Simulation summary

Q: What does HSE give for NaLuO2 (P63/mmc)?
A: The calculated band-gap energy is 5.25 eV.

Task: estimate the r²SCAN+U result for F₆FeTi (P1̄, triclinic).
Answer: calculated band-gap energy 1.57 eV

Q: What does r²SCAN give for BaF₄Pd (P4₂/mmc, tetragonal)?
A: The calculated band-gap energy is 1.18 eV.

Q: What does r²SCAN give for LaLiO₄Si (P2₁/c, monoclinic)?
A: The calculated band-gap energy is 5.33 eV.

Q: What does GW (G0W0 from r²SCAN) give for B2 BrRb (start: r²SCAN)?
A: The calculated band-gap energy is 7.12 eV.
In the lab, BrRb (Fm-3m) shows a band gap of 7.5 eV (at an uncertain temperature).

Q: What does HSE give for CuScS2 (P3m1)?
A: The calculated band-gap energy is 2.00 eV.
Experiment gives CuScS2 (P3m1) a band gap of 2.05 eV (powder, diffuse reflection spectroscopy).

Task: estimate the HSE result for BaY2S4 (Pnma).
Answer: calculated band-gap energy 2.68 eV

Task: estimate the r²SCAN+rVV10 result for Au₄CsSb₂ (Cmmm, orthorhombic).
Answer: calculated band-gap energy 0.00 eV

Task: estimate the HSE result for AlBr₄Cu (P4̄2c, tetragonal).
Answer: calculated band-gap energy 3.99 eV
When it is measured, the optical gap is 4.39 eV (powder, diffuse reflectance onset).

Q: What does HSE give for Cd₃Se₄Tl₂ (Ibam, orthorhombic)?
A: The calculated band-gap energy is 1.83 eV.

Q: What does r²SCAN give for BiCl₂KS (P2₁/m, monoclinic)?
A: The calculated band-gap energy is 2.04 eV.

Q: What does an optimally tuned hybrid with spin-orbit coupling give for ILuO (P4/nmm, tetragonal)?
A: The calculated band-gap energy is 5.14 eV.

Q: What does HSE give for Be3GaAsTe3 (R3m)?
A: The calculated band-gap energy is 2.03 eV.

Task: estimate the r²SCAN+rVV10 result for Ba₂Na₂OTe₂ (Pccm, orthorhombic).
Answer: calculated band-gap energy 2.10 eV

Task: estimate the HSE result for kesterite Cu₂Se₄SnZn.
Answer: calculated band-gap energy 0.78 eV
When Cu2Se4SnZn (I-4) is measured, the band gap is 1.0 eV.

Task: estimate the r²SCAN result for NbO₆Re (C2/m, monoclinic).
Answer: calculated band-gap energy 2.73 eV

Task: estimate the r²SCAN+rVV10 result for LiOH·2H₂O (P4mm, tetragonal).
Answer: calculated band-gap energy 4.96 eV

Task: estimate the HSE result for BiBrSe (Pnma, orthorhombic).
Answer: calculated band-gap energy 2.14 eV
Experiment gives it a band gap of 1.5 eV (experimental value quoted from Springer Materials).

Task: estimate the HSE result for As₂CsO₆Sb (P3̄m1, trigonal).
Answer: calculated band-gap energy 3.58 eV

Q: What does DD-r²SCANH with spin-orbit coupling give for F₆K₂Sn (P2₁/c, monoclinic)?
A: The calculated band-gap energy is 12.72 eV.

Task: estimate the r²SCAN+U result for MnNi₄O₅ (C2/c, monoclinic).
Answer: calculated band-gap energy 2.63 eV

Task: estimate the HSEsol result for Br₃Cl₃Ra₂Sn (P31m, trigonal).
Answer: calculated band-gap energy 4.38 eV

Q: What does HSE give for T-O₄TaY?
A: The calculated band-gap energy is 6.12 eV.
When O4TaY (P2/c) is measured, the band gap is 5.1 eV (powder, absorption edge and luminescence excitation).

Task: estimate the r²SCAN result for ClORb₃ (R3̄c, rhombohedral).
Answer: calculated band-gap energy 1.02 eV

Q: What does HSE give for (NH₄)₂B₄O₇·2H₂O (Fdd2, orthorhombic)?
A: The calculated band-gap energy is 6.41 eV.

Q: What does HSE give for BaCaZr2O6 (R32)?
A: The calculated band-gap energy is 5.18 eV.

Q: What does r²SCAN+U give for Li₃Mo₄O₈ (C2, monoclinic)?
A: The calculated band-gap energy is 1.41 eV.

Task: estimate the HSE result for Li₂O₄TiZn (I4̄2m, tetragonal).
Answer: calculated band-gap energy 5.55 eV

Task: estimate the r²SCAN result for O₉Rb₂Zr₄ (R3m, rhombohedral).
Answer: calculated band-gap energy 3.98 eV

Q: What does r²SCAN+rVV10 give for AgAuSe₃ (P2₁/m, monoclinic)?
A: The calculated band-gap energy is 0.00 eV.

Q: What does r²SCAN give for F₆SiSr (R3̄, rhombohedral)?
A: The calculated band-gap energy is 8.72 eV.

Task: estimate the r²SCAN+U result for NaAlVO4 (Cmc21).
Answer: calculated band-gap energy 1.78 eV